Crystal & Space group & Method & Remark & Result & observed \\
\hline
IrRhZnIn & P$\bar{4}$3m, cubic & MACE-MPA-0 (machine-learned potential) & - & arithmetic mean of the Voigt and Reuss shear moduli 62.39 GPa; Young's modulus (Voigt–Reuss–Hill average) 166.2 GPa; single-crystal elastic constant C11 210.0 GPa; single-crystal elastic constant C12 142.5 GPa; single-crystal elastic constant C44 94.04 GPa; highest Γ-point phonon frequency of the simulation cell 207.9 cm-1 & - \\
NiAg$_2$Cu$_4$ & Cm, monoclinic & MACE-MPA-0 (machine-learned potential) & - & arithmetic mean of the Voigt and Reuss shear moduli 36.91 GPa; Young's modulus (Voigt–Reuss–Hill average) 100.5 GPa; isotropic Poisson ratio (VRH) 0.362; v$_L$ (polycrystal) 4.303 km/s; polycrystalline shear wave velocity 2.001 km/s; Debye temperature from elastic wave velocities 281.0 K & - \\
K$_2$CeCuAgS$_4$ & Cm, monoclinic & PET-OMat-S (machine-learned potential) & - & arithmetic mean of the Voigt and Reuss shear moduli 14.82 GPa; Young's modulus (Voigt–Reuss–Hill average) 38.40 GPa; highest Γ-point phonon frequency of the simulation cell 279.0 cm-1; mixing energy relative to K$_2$CeCu$_2$S$_4$ and K$_2$CeAg$_2$S$_4$ in the C2/m structure 9.342 meV atom⁻¹; isotropic Poisson ratio (VRH) 0.296; v$_L$ (polycrystal) 3.603 km/s & - \\
MgSn$_7$O$_8$ & Amm2, orthorhombic & SevenNet-0+D3(BJ) (machine-learned potential) & - & arithmetic mean of the Voigt and Reuss shear moduli 14.24 GPa; Young's modulus (Voigt–Reuss–Hill average) 36.14 GPa; isotropic Poisson ratio (VRH) 0.269 & - \\
Hf$_7$ZrC$_4$S$_2$O$_2$ & Pm, monoclinic & SevenNet-l3i5 (machine-learned potential) & - & arithmetic mean of the Voigt and Reuss shear moduli 71.00 GPa; Young's modulus (Voigt–Reuss–Hill average) 189.1 GPa; highest Γ-point phonon frequency of the simulation cell 619.0 cm-1; mixing energy relative to Zr$_4$C$_2$SO and Hf$_4$C$_2$SO in the R$\bar{3}$m structure 0.446 meV atom⁻¹; isotropic Poisson ratio (VRH) 0.332; v$_L$ (polycrystal) 5.024 km/s & - \\
WSi3C4 & Cm & PET-OMAD-S (machine-learned potential) & - & arithmetic mean of the Voigt and Reuss shear moduli 104.8 GPa; Young's modulus (Voigt–Reuss–Hill average) 269.9 GPa; isotropic Poisson ratio (VRH) 0.288; v$_L$ (polycrystal) 7.686 km/s; polycrystalline shear wave velocity 4.193 km/s; Debye temperature from elastic wave velocities 625.8 K & - \\
Hf$_2$Zr$_4$Sn$_2$Ge & Amm2, orthorhombic & SevenNet-0 (machine-learned potential) & - & arithmetic mean of the Voigt and Reuss shear moduli 20.03 GPa; Young's modulus (Voigt–Reuss–Hill average) 56.47 GPa; highest Γ-point phonon frequency of the simulation cell 224.8 cm-1; mixing energy relative to Hf$_6$Sn$_2$Ge and Zr$_6$Sn$_2$Ge in the P$\bar{6}$2m structure -12.36 meV atom⁻¹; isotropic Poisson ratio (VRH) 0.410; v$_L$ (polycrystal) 3.903 km/s & - \\
TiVS3 & P21/m & MACE-MPA-0 (machine-learned potential) & - & arithmetic mean of the Voigt and Reuss shear moduli 51.81 GPa; Young's modulus (Voigt–Reuss–Hill average) 125.5 GPa; isotropic Poisson ratio (VRH) 0.211; v$_L$ (polycrystal) 6.014 km/s; polycrystalline shear wave velocity 3.641 km/s; Debye temperature from elastic wave velocities 470.0 K & - \\
La4Y4SnGe3O2 & Amm2 & SevenNet-0 (machine-learned potential) & - & arithmetic mean of the Voigt and Reuss shear moduli 17.92 GPa; Young's modulus (Voigt–Reuss–Hill average) 49.44 GPa; highest Γ-point phonon frequency of the simulation cell 295.0 cm-1; mixing energy relative to La$_2$Y$_2$Sn$_2$O and La$_2$Y$_2$Ge$_2$O in the I4/mmm structure -10.73 meV atom⁻¹; isotropic Poisson ratio (VRH) 0.380; v$_L$ (polycrystal) 3.935 km/s & - \\
HfPdZn$_4$ & P4/mmm, tetragonal & PET-OMAD-S (machine-learned potential) & - & arithmetic mean of the Voigt and Reuss shear moduli 36.36 GPa; Young's modulus (Voigt–Reuss–Hill average) 98.84 GPa; single-crystal elastic constant C11 130.7 GPa; single-crystal elastic constant C12 115.2 GPa; single-crystal elastic constant C13 103.3 GPa; single-crystal elastic constant C33 149.2 GPa & - \\
GaAl$_3$As$_2$SbP & Pm, monoclinic & DFT (r2SCAN) & - & arithmetic mean of the Voigt and Reuss shear moduli 43.43 GPa; Young's modulus (Voigt–Reuss–Hill average) 108.5 GPa; mixing energy relative to GaAl$_3$As$_2$Sb$_2$ and GaAl$_3$As$_2$P$_2$ in the Pm structure 28.76 meV atom⁻¹; isotropic Poisson ratio (VRH) 0.249; empirical Vickers hardness estimate 6.559 GPa; v$_L$ (polycrystal) 5.722 km/s & - \\
CuAgIn$_4$As$_2$Te$_4$ & C222, orthorhombic & DFT (PBEsol) & doubtful: it relaxed to a cell whose proportions differ from the given one's by over 8% & arithmetic mean of the Voigt and Reuss shear moduli 19.34 GPa; Young's modulus (Voigt–Reuss–Hill average) 51.44 GPa; highest Γ-point phonon frequency of the simulation cell 206.2 cm-1; mixing energy relative to CuIn$_2$AsTe$_2$ and AgIn$_2$AsTe$_2$ in the I$\bar{4}$m2 structure 0.248 meV atom⁻¹; isotropic Poisson ratio (VRH) 0.330; v$_L$ (polycrystal) 3.590 km/s & - \\
Pd$_4$Ag$_5$ & I4/mmm, tetragonal & EAM (force field) & - & arithmetic mean of the Voigt and Reuss shear moduli 38.07 GPa; Young's modulus (Voigt–Reuss–Hill average) 104.6 GPa; single-crystal elastic constant C11 201.6 GPa; single-crystal elastic constant C12 87.71 GPa; single-crystal elastic constant C13 123.7 GPa; single-crystal elastic constant C33 166.0 GPa & - \\
Cs$_2$Sr$_2$PAs & P4mm, tetragonal & SevenNet-l3i5+D3(BJ) (machine-learned potential) & - & arithmetic mean of the Voigt and Reuss shear moduli 5.03 GPa; Young's modulus (Voigt–Reuss–Hill average) 13.76 GPa; single-crystal elastic constant C11 31.29 GPa; single-crystal elastic constant C12 6.97 GPa; single-crystal elastic constant C13 11.20 GPa; single-crystal elastic constant C33 34.28 GPa & - \\
BaSI & C2/m, monoclinic & PET-OMat-S (machine-learned potential) & - & arithmetic mean of the Voigt and Reuss shear moduli 9.10 GPa; Young's modulus (Voigt–Reuss–Hill average) 23.73 GPa; isotropic Poisson ratio (VRH) 0.304; v$_L$ (polycrystal) 2.756 km/s; polycrystalline shear wave velocity 1.462 km/s; Debye temperature from elastic wave velocities 144.0 K & - \\
GdPd$_2$Si & Pnma, orthorhombic & SevenNet-0 (machine-learned potential) & - & arithmetic mean of the Voigt and Reuss shear moduli 32.28 GPa; Young's modulus (Voigt–Reuss–Hill average) 88.77 GPa; isotropic Poisson ratio (VRH) 0.375; v$_L$ (polycrystal) 4.212 km/s; polycrystalline shear wave velocity 1.884 km/s; Debye temperature from elastic wave velocities 240.7 K & - \\
Y$_2$Zn$_3$ & Cmcm, orthorhombic & PET-MAD-S 1.6 (machine-learned potential) & - & arithmetic mean of the Voigt and Reuss shear moduli 30.37 GPa; Young's modulus (Voigt–Reuss–Hill average) 78.37 GPa; highest Γ-point phonon frequency of the simulation cell 201.4 cm-1; isotropic Poisson ratio (VRH) 0.290; v$_L$ (polycrystal) 4.197 km/s; polycrystalline shear wave velocity 2.282 km/s & - \\
K$_3$RbAuBr$_2$Cl & Pm, monoclinic & DFT (PBEsol) & - & arithmetic mean of the Voigt and Reuss shear moduli 7.47 GPa; Young's modulus (Voigt–Reuss–Hill average) 19.19 GPa; highest Γ-point phonon frequency of the simulation cell 140.4 cm-1; mixing energy relative to Rb$_4$AuBr$_2$Cl and K$_4$AuBr$_2$Cl in the P2/m structure 1.491 meV atom⁻¹; isotropic Poisson ratio (VRH) 0.285; v$_L$ (polycrystal) 2.670 km/s & - \\
Ti3AlC & Pm-3m & MACE-MPA-0 (machine-learned potential) & - & arithmetic mean of the Voigt and Reuss shear moduli 87.16 GPa; Young's modulus (Voigt–Reuss–Hill average) 220.8 GPa; single-crystal elastic constant C11 280.7 GPa; single-crystal elastic constant C12 95.90 GPa; single-crystal elastic constant C44 83.82 GPa; isotropic Poisson ratio (VRH) 0.266 & shear modulus 83.4 GPa (powder), Young's modulus 208.9 GPa (powder), Poisson's ratio 0.25 (powder) \\
Mg$_4$Rh$_5$Zn & P4/mmm, tetragonal & PET-OMAD-S (machine-learned potential) & - & arithmetic mean of the Voigt and Reuss shear moduli 66.39 GPa; Young's modulus (Voigt–Reuss–Hill average) 170.4 GPa; single-crystal elastic constant C11 192.3 GPa; single-crystal elastic constant C12 101.7 GPa; single-crystal elastic constant C13 100.6 GPa; single-crystal elastic constant C33 188.0 GPa & - \\
HfTe4 & P4/mcc & PET-OMAD-S (machine-learned potential) & - & arithmetic mean of the Voigt and Reuss shear moduli 23.98 GPa; Young's modulus (Voigt–Reuss–Hill average) 58.02 GPa; single-crystal elastic constant C11 82.85 GPa; single-crystal elastic constant C12 13.31 GPa; single-crystal elastic constant C13 6.48 GPa; single-crystal elastic constant C33 81.76 GPa & - \\
BaScAuSe$_3$ & P2$_1$/m, monoclinic & PET-MAD-S 1.6 (machine-learned potential) & - & arithmetic mean of the Voigt and Reuss shear moduli 25.05 GPa; Young's modulus (Voigt–Reuss–Hill average) 64.02 GPa; highest Γ-point phonon frequency of the simulation cell 249.7 cm-1; isotropic Poisson ratio (VRH) 0.278; v$_L$ (polycrystal) 3.522 km/s; polycrystalline shear wave velocity 1.954 km/s & - \\
VMo$_2$CrN$_4$ & P3m1, trigonal & MACE-MPA-0 (machine-learned potential) & - & arithmetic mean of the Voigt and Reuss shear moduli 162.6 GPa; Young's modulus (Voigt–Reuss–Hill average) 423.8 GPa; single-crystal elastic constant C11 559.0 GPa; single-crystal elastic constant C12 238.4 GPa; single-crystal elastic constant C13 241.1 GPa; single-crystal elastic constant C33 676.4 GPa & - \\
NaGaSe2 & I-42d & MACE-MPA-0 (machine-learned potential) & - & arithmetic mean of the Voigt and Reuss shear moduli 8.25 GPa; Young's modulus (Voigt–Reuss–Hill average) 22.55 GPa; single-crystal elastic constant C11 60.74 GPa; single-crystal elastic constant C12 21.95 GPa; single-crystal elastic constant C13 24.62 GPa; single-crystal elastic constant C33 23.98 GPa & - \\
CaMgS2O8 & P-3m1 & MACE-MPA-0+D3(BJ) (machine-learned potential) & - & arithmetic mean of the Voigt and Reuss shear moduli 29.74 GPa; Young's modulus (Voigt–Reuss–Hill average) 78.59 GPa; single-crystal elastic constant C11 141.2 GPa; single-crystal elastic constant C12 77.64 GPa; single-crystal elastic constant C13 36.60 GPa; single-crystal elastic constant C33 99.90 GPa & - \\
InSbTe$_2$S & Cm, monoclinic & PET-OMat-S+D3(BJ) (machine-learned potential) & - & arithmetic mean of the Voigt and Reuss shear moduli 13.70 GPa; Young's modulus (Voigt–Reuss–Hill average) 36.25 GPa; highest Γ-point phonon frequency of the simulation cell 246.8 cm-1; isotropic Poisson ratio (VRH) 0.323 & - \\
Mg$_3$Zn$_3$S$_4$Se$_2$ & Cm, monoclinic & DFT (PBEsol) & - & arithmetic mean of the Voigt and Reuss shear moduli 22.18 GPa; Young's modulus (Voigt–Reuss–Hill average) 59.47 GPa; isotropic Poisson ratio (VRH) 0.341 & - \\
CuHg$_2$GaTe$_2$S$_2$ & C2, monoclinic & SevenNet-0 (machine-learned potential) & - & arithmetic mean of the Voigt and Reuss shear moduli 12.33 GPa; Young's modulus (Voigt–Reuss–Hill average) 33.83 GPa; highest Γ-point phonon frequency of the simulation cell 276.9 cm-1; mixing energy relative to CuHg$_2$GaS$_4$ and CuHg$_2$GaTe$_4$ in the I$\bar{4}$2m structure 19.22 meV atom⁻¹; isotropic Poisson ratio (VRH) 0.372; v$_L$ (polycrystal) 3.062 km/s & - \\
YInSe$_2$ & R$\bar{3}$m, rhombohedral & PET-OMAD-S (machine-learned potential) & - & arithmetic mean of the Voigt and Reuss shear moduli 22.67 GPa; Young's modulus (Voigt–Reuss–Hill average) 57.13 GPa; isotropic Poisson ratio (VRH) 0.260; v$_L$ (polycrystal) 3.561 km/s; polycrystalline shear wave velocity 2.028 km/s; Debye temperature from elastic wave velocities 223.1 K & - \\
TaW$_2$B$_6$ & R$\bar{3}$m, rhombohedral & MACE-MPA-0 (machine-learned potential) & - & arithmetic mean of the Voigt and Reuss shear moduli 155.2 GPa; Young's modulus (Voigt–Reuss–Hill average) 377.2 GPa; highest Γ-point phonon frequency of the simulation cell 868.9 cm-1; mixing energy relative to TaB$_2$ and WB$_2$ in the P6/mmm structure -11.10 meV atom⁻¹; isotropic Poisson ratio (VRH) 0.215; v$_L$ (polycrystal) 5.796 km/s & - \\
Hf$_5$ScRu$_4$Ga$_2$ & I4/mmm, tetragonal & PET-OMAD-S (machine-learned potential) & - & arithmetic mean of the Voigt and Reuss shear moduli 68.31 GPa; Young's modulus (Voigt–Reuss–Hill average) 178.8 GPa; highest Γ-point phonon frequency of the simulation cell 267.2 cm-1; mixing energy relative to Sc$_3$Ru$_2$Ga and Hf$_3$Ru$_2$Ga in the P4/mmm structure -10.74 meV atom⁻¹; isotropic Poisson ratio (VRH) 0.309; v$_L$ (polycrystal) 4.514 km/s & - \\
TaNb$_2$MoW$_{12}$ & Fmmm, orthorhombic & PET-OMat-S (machine-learned potential) & - & arithmetic mean of the Voigt and Reuss shear moduli 112.0 GPa; Young's modulus (Voigt–Reuss–Hill average) 295.1 GPa; highest Γ-point phonon frequency of the simulation cell 270.8 cm-1; mixing energy relative to NbMoW$_6$ and TaNbW$_6$ in the Pmmm structure -0.338 meV atom⁻¹; isotropic Poisson ratio (VRH) 0.317; v$_L$ (polycrystal) 4.988 km/s & - \\